- TaWV2S8 (tantalum tungsten vanadium sulfide) in Pmm2, no. 25, (010)-plane biaxial strain: +2.4%: rVV10 volume 19 Å³ per atom
- Ta-Nb-Mo compound TaNb4Mo in Cmmm, no. 65, [100] axis strained uniaxially by -1%: PET-OMAD-S (machine-learned potential) energy relative to the unstrained cell 0.738 meV/atom, uniaxial stress, positive in tension -1.386 GPa
- Al5As4In2Sb3 in R3m, no. 160, lattice fixed to that of Ga2Al5As4Sb3: DFT (PBEsol) (remark: without LO-TO splitting) highest zone-center phonon 388 cm⁻¹
- Li2LaGaO4 in I-42m: DFT (PBEsol) elastic Debye temperature 457.7 K
- LaPtGe3 (lanthanum platinum germanide) in I4mm, no. 107, [001] axis strained uniaxially by -1.5%: MACE-MPA-0 (machine-learned potential) (remark: without LO-TO splitting) highest zone-center phonon 223 cm⁻¹
- Co-Ni-Cu-Sn compound Co2NiCu3Sn6 in R-3, no. 148: HISS volume 17 Å³ per atom
- ordered Mg0.25Cd0.25Zn0.5S in I-42m, no. 121: PET-MAD-S 1.6+D3(BJ) (machine-learned potential) shear modulus (Hill average) 24.39 GPa, Young's modulus (Hill average) 65.46 GPa, elastic constant C11 86.41 GPa, elastic constant C12 59.23 GPa, elastic constant C13 59.89 GPa, elastic constant C33 91.49 GPa
- Hg2MnS2Se2Zn in P1, no. 1, (001)-plane biaxial strain: -1.5%: r²SCAN+rVV10 largest spin moment on one atom 4.326 μB
- Ag2CaGeS4 in I222, no. 23: MS0 hole mass (harmonic mean over directions) 0.430 m_e
- Sc2FeAuC (scandium iron gold carbide) in P4/mmm, no. 123, at 4 GPa: r2SCAN meta-GGA lattice constant a 4.539 Å, lattice constant c 3.587 Å, density 7.969 g/cm³, mean distance to the nearest neighbour 2.204 Å, mean distance from the Fe site to its 2 nearest neighbours 1.794 Å
- ordered MoGe0.5Si1.5 in P4/nmm, no. 129: WC density of states within about 0.4 eV of the Fermi level 0.146 states/eV per atom
- ordered SiS0.5Se1.5 in C2, no. 5: r²SCAN+D3(BJ)-ATM calculated smallest direct gap 2.926 eV
- ordered Cd0.75Zn0.25S0.75Te0.25 in Pm, no. 6, (010)-plane biaxial strain: +1%: r2SCAN meta-GGA calculated band gap 1.1 eV
- Br2Cl4Fr2NaSc in I4/mmm, no. 139, lattice fixed to that of Fr2AgScBr2Cl4: DFT (PBEsol) lowest optical phonon at the zone centre (negative if imaginary) 25.43 cm⁻¹, mean electronic relative permittivity 3.306, long-wavelength refractive index (mean over directions) 1.818, birefringence (extraordinary less ordinary index) 0.019
- Sc-Nb-Fe compound ScNbFe4 in F-43m, no. 216: DFT (PBEsol) volume 13 Å³ per atom
- ZrSnBr8 in P2: B3LYP+SOC calculated smallest direct gap 3.059 eV
- D022 Pt3V: MACE-MPA-0 (machine-learned potential) (remark: without LO-TO splitting) highest zone-center phonon 169 cm⁻¹
- ordered Ba0.5Sr0.5AlGaO4 in P-3, no. 147, (0001)-plane biaxial strain: +1%: WC calculated smallest direct gap 3.393 eV
- V-Pd-In compound VPd6In in P4/mmm, no. 123: r2SCAN meta-GGA formation energy -0.4 eV per atom
- Sn-Cu-In compound Sn2CuIn in P4/mmm, no. 123: PET-OMAD-S (machine-learned potential) (remark: doubtful: it relaxed to a cell whose proportions differ from the given one's by over 8%) volume 22 Å³ per atom
- Cr-Ir-Au compound Cr2IrAu5 in I4/mmm, no. 139: r²SCAN+rVV10 formation energy 0.0 eV per atom
- Cu3VSe3Te in R3m, on the lattice of Cu3VS3Te: TPSSh calculated band gap 1.3 eV
- GeO8Zr3 in I-42m, no. 121, (110)-plane biaxial strain: +2%: DFT (PBEsol) calculated smallest direct gap 4.174 eV
- HfSSe in P3m1: r²SCAN+rVV10 calculated band gap 1.0 eV
- CSSc2 in R3m, no. 160: r²SCANh calculated smallest direct gap 1.434 eV
- thortveitite-type In2O7Si2, [010] axis strained uniaxially by -2.4%: HSE06 hybrid DFT calculated band gap 4.8 eV
- Ag-Cu-Zn compound Ag2CuZn in C2/m, no. 12: PET-OMat-S (machine-learned potential) lowest optical phonon at the zone centre (negative if imaginary) 78.94 cm⁻¹
- FePt3B2 (iron platinum boride) in Fmm2, no. 42, lattice fixed to that of FeNi3B2: r2SCAN meta-GGA density of states within about 0.2 eV of the Fermi level 0.470 states/eV per atom, spin polarisation near the Fermi level -25.70 %, largest spin moment on one atom 2.056 μB
- Y-Al compound YAl2 in P6/mmm, no. 191: MACE-MPA-0 (machine-learned potential) formation energy -0.5 eV per atom; vs experiment: YAl2 (Fd-3m): formation enthalpy = -160 kJ/mol (give or take 0.026, at 298 K, by high-temperature Calvet calorimetry)
- BNaO2 in Cmc2_1, no. 36, [010] axis strained uniaxially by -1.5%: DFT-LDA (remark: doubtful: it relaxed to a cell whose proportions differ from the given one's by over 8%) volume 12 Å³ per atom; vs experiment: unstrained BNaO2 (R-3c): volume = 11.08 Å³/atom (diffraction)
- Al2Tl2SSe3 in P3m1, -3% biaxial strain in the (0001) plane: HISS calculated band gap 0.4 eV
- S2Se2TaW in P-6m2, no. 187: r²SCAN+D3(BJ) formation energy -0.9 eV per atom